r2SCAN meta-GGA predicts that the (112) Ir2Dy2Li surface (Immm) has a vacuum work function of 3.49 eV.

r²SCAN+rVV10 predicts that CdCu2GeTe2Se2 (C2) has a flatness of the minimum-surface-energy crystal shape of 1.15, a percentage of total facet area from the dominant form in the equilibrium morphology of 19 % and an area-averaged γ of the equilibrium crystal shape (ECS) of 0.516 J/m^2.

r²SCAN+U gives Ta2Ni4O9 (P-3c1) a V/N of 10.6 Å³/atom.

HSE06 hybrid DFT predicts that GaSiO3 (P21) has a calculated smallest direct band-gap energy E_g,dir of 3.89 eV.

r2SCAN meta-GGA gives the (211) WZr2Si2 surface (P4/mbm) a vacuum work function of 4.14 eV.

r²SCAN+rVV10 predicts that the (112) AgNi2La2 surface (Immm) (spin-unpolarized) has a surface energy γ of 1.07 J/m^2.

BEEF-vdW, on RPBE's structures gives the (110) In4Pd17Se4 surface (I4/m) a BEEF-vdW oxygen adsorption energy E_ads of 1.45 eV, an OOH adsorption energy (BEEF-vdW) of 3.29 eV and an oxygen adsorption energy minus OOH adsorption energy calculated with the BEEF-vdW functional of -1.84 eV.

HSEsol gives SnO2 (P3221) a V/N of 17.2 Å³/atom. Measurements on SnO2 (P42/mnm) find a volume of 11.92 Å³/atom (diffraction).

r2SCAN meta-GGA predicts that Rh4GeSb3 (Pm) has an E_f of -0.54 eV/atom.

HSE06, as a correction to r²SCAN predicts that the (001) surface of BaNb2O6 (Pbam) (remark: about 0.7 eV more on a face of like energy) has a depth of the HSE06 conduction band minimum below the vacuum level of 2.37 eV and an IP (HSE06, most stable facet) of 6.51 eV.

r2SCAN meta-GGA predicts that VCa2N3 (C2/c) has a bulk elastic modulus of 103 GPa.

r2SCAN meta-GGA gives the (010) surface of HoGa (Cmcm) a vacuum work function of 3.00 eV.

r2SCAN meta-GGA predicts that the (311) surface of BaBi2Nb2O9 (Cmc21) has a surface energy γ of 0.89 J/m^2.

r2SCAN meta-GGA gives CaFe2O4-type strontium yttrium oxide an orientationally averaged coefficient of linear thermal expansion α_L at 300 K from fully quasiharmonic r²SCAN calculations of 10.7 ppm/K and a degree of cancellation of the positive thermal expansivity contribution by negative-γ phonon modes at T = 300 K (r2SCAN meta-GGA) of 0.00 %. In the lab, it shows a linear thermal expansion coefficient of 10.9 10⁻⁶/K (300 to 1273 K, high-temperature powder XRD).

r2SCAN meta-GGA predicts that Zn3Ir (I4/mmm) has a V/N of 13.6 Å³/atom.

HSE06+D3 predicts that sulvanite copper niobium sulfide (P-43m) has a calculated smallest direct band-gap energy E_g,dir of 3.15 eV, a calculated electronic band gap E_g with SOC included of 2.61 eV, a density of 4.32 g/cm³ and an energy above the convex hull of competing phases of 9 meV per atom.

r²SCAN+rVV10 predicts that In2Yb (P63/mmc) has a modulus of elasticity in shear of 35 GPa and a Young's modulus (Y) of 86 GPa.

r2SCAN meta-GGA predicts that Zr4LaS8 (R-3m) has a density of 4.00 g/cm³, an energy above the convex hull of competing phases of 21 meV per atom, an E_coh of 5.83 eV/atom and an electronic DOS g(E_F) of 0.30 per eV per atom.

spin-polarised G₀W₀@r²SCAN (with r²SCAN+U's spin-orbit coupling added) predicts that wolframite nickel tungstate (start: r²SCAN) has a fundamental gap from one-shot GW on top of r2SCAN with SOC included of 3.44 eV, an energy separation between spin-up and spin-down conduction band minima from single-shot GW on r2SCAN with SOC of 0.00 eV and an energy of the lowest unoccupied d level above the conduction band minimum (G0W0 on r2SCAN, with SOC) of 0.00 eV.

r2SCAN meta-GGA gives Fe2La2Ge2N (C2/m) a modulus of elasticity in shear of 44 GPa and a Young's modulus (Y) of 113 GPa.

HSEsol gives Sc7NbMo12O48 (P1) (remark: the magnetic order is undecided) a highest magnetic moment on any atom of 0.63 μ_B and a magnetization of 0.02 T.

r²SCAN+rVV10 predicts that NO2NbF6 (Cmmm) has a V/N of 13.0 Å³/atom.

r2SCAN meta-GGA gives LaRhCu (Imma) a total magnetic moment per atom of 0.00 Bohr magnetons per atom.

r²SCAN+rVV10 predicts that MgCdSe2 (P-4m2) has a density of 4.51 g/cm³, an energy above the convex hull of competing phases of 12 meV per atom and an E_coh of 3.22 eV/atom.

r2SCAN meta-GGA predicts that the (0001) GaMg7 surface (P-6m2) has an adsorption energy of intact H2 (r²SCAN) of -0.07 eV.

r2SCAN meta-GGA gives Sn5GaMn6Sc (P-6m2) a density of 7.28 g/cm³, an energy above the convex hull of competing phases of 9 meV per atom, an E_coh of 3.45 eV/atom and an electronic DOS g(E_F) of 0.61 per eV per atom.

HSE06 hybrid DFT predicts that chalcopyrite MgSiAs2 (I-42d) has a calculated smallest direct band-gap energy E_g,dir of 1.76 eV and a calculated electronic band gap E_g with SOC included of 1.72 eV. In the lab, it shows a band gap of 1.83 eV and an optical gap of 1.83 eV (at an unstated temperature).

the study of a defect (r²SCAN+rVV10, against HSE06's band edges) predicts that an iron-for-silicon substitution (Fe_Si) in CdAg2SiSe3S (Cm) has a ΔH_f of the defect at E_F = E_VBM + E_g/2 in its most favorable growth limit of 0.55 eV and a formation energy of the defect on its preferred site (Fermi level at midgap, most favourable chemical potentials) of 0.55 eV.

HSE06 hybrid DFT gives Ca4BiO(BO3)3 (Cm) a calculated smallest direct band-gap energy E_g,dir of 4.88 eV.

r2SCAN meta-GGA predicts that the (11-21) InPdLa surface (P-62m) has a surface energy γ of 0.96 J/m^2.

r2SCAN meta-GGA predicts that the (111) Au3RhZr2 surface (P4mm) has a surface energy γ of 1.51 J/m^2.

r2SCAN meta-GGA predicts that TcNb7Li24O32 (Cm) (remark: the magnetic order is undecided) has a total magnetic moment per atom of 0.03 Bohr magnetons per atom.